Simulation summary

Task: estimate the DFT (r2SCAN) result for the (010) facet of NaCu3O2 (Ibam).
Answer: E_vac − E_VBM 4.56 eV

Q: What does DFT (r2SCAN) give for the (11-20) facet of KGa5N5H (P3m1)?
A: The E_vac − E_VBM is 3.11 eV.

Task: estimate the DFT (r2SCAN) result for the (0001) surface of K3BSe3 (P63/m).
Answer: E_vac − E_VBM 4.51 eV

Q: What does DFT (r2SCAN) give for the (010) facet of Sc2S3 (Fddd)?
A: The E_vac − E_VBM is 5.83 eV.

Task: estimate the r2SCAN+U result for the (010) facet of β′-LiNiPO4.
Answer: E_vac − E_VBM 7.82 eV

Q: What does DFT (r2SCAN) give for the (100) facet of Ag2SiTe2Se (Cmc2_1)?
A: The E_vac − E_VBM is 5.23 eV.

Q: What does r2SCAN+rVV10 give for the (0001) surface of Cs4BeBi2 (R-3m)?
A: The E_vac − E_VBM is 2.16 eV.

Task: estimate the DFT (r2SCAN) result for the (11-20) facet of Ag3NSeO3 (R3c).
Answer: E_vac − E_VBM 5.40 eV

Q: What does DFT (r2SCAN) give for the (010) facet of SrTiO3 (Ima2)?
A: The E_vac − E_VBM is 6.50 eV.
In the lab, SrTiO3 (cubic perovskite, Pm-3m) shows an ionisation energy of 7.5 eV ((001) face, photoelectron spectroscopy).

Q: What does r2SCAN+rVV10 give for the (100) facet of ordered Hg0.5Zn0.5O (I-4m2)?
A: The E_vac − E_VBM is 5.50 eV.

Q: What does DFT (r2SCAN) give for the (110) facet of FeBe2Si3 (I4cm) (no spin)?
A: The E_vac − E_VBM is 4.55 eV.

Q: What does r2SCAN+rVV10 give for the (0001) facet of BaTe2 (P6_3/mmc)?
A: The E_vac − E_VBM is 5.11 eV.

Task: estimate the DFT (r2SCAN) result for the (112) facet of Cs2Zn2As2Cl (I4/mmm).
Answer: E_vac − E_VBM 3.29 eV

Task: estimate the DFT (r2SCAN) result for the (001) facet of K2Hf3O6(O2) (P-1).
Answer: E_vac − E_VBM 3.45 eV

Task: estimate the DFT (r2SCAN) result for the (001) surface of Zn2TiO4 (P4122).
Answer: E_vac − E_VBM 6.18 eV

Q: What does DFT (r2SCAN) give for the (110) surface of MgCuP (F-43m)?
A: The E_vac − E_VBM is 3.81 eV.